NbTiO4 (Cmmm), (100) facet, t_film = 9.9 Å; DFT-PBE (remark: doubtful: it includes the strain energy of another functional's geometry); surface energy σ 0.76 J/m²
SnSi3CGe3 (Pmm2), neutral Sn-on-Si antisite (next to 2 C), 32-atom cell; DFT-r2SCAN; average DOS within approximately ±0.4 eV of the Fermi level 0.140 states/eV per atom
Nb2VCN2 (I4/mmm), neutral missing Nb atom, 30-atom cell, chemical potentials of the pure elements; DFT-PBE; formation energy 1.22 eV
GaAlPSb (P2221); DFT-r2SCAN; Debye temperature from elastic wave velocities 357.4 K
zinc-blende SnC; DFT-PBEsol; lattice parameter along the a axis 5.027 Å; mass per unit volume 6.833 g/cc; nearest-neighbor distance averaged over all atoms 2.177 Å; mean C–neighbor distance (4 nearest neighbors) 2.177 Å
Cu, (110) film, roughly 8 Å in thickness, outermost Cu sites occupied by Au; DFT-PBEsol; nearest-neighbor distance averaged over all atoms 2.518 Å; height difference Δz between the highest and lowest atoms 6.708 Å; nearest-neighbor distance between a substituted site and the rest of the film 2.625 Å
2H-GaS; DFT (LDA); calculated band gap 1.38 eV [expt.: band gap = 2.55 eV (derivative of transmittance and reflectance spectra)]
ordered Mg0.5Zn0.5O (Pmmn), (100) facet, t_film = 7.6 Å; DFT-PBE; surface energy σ 1.76 J/m²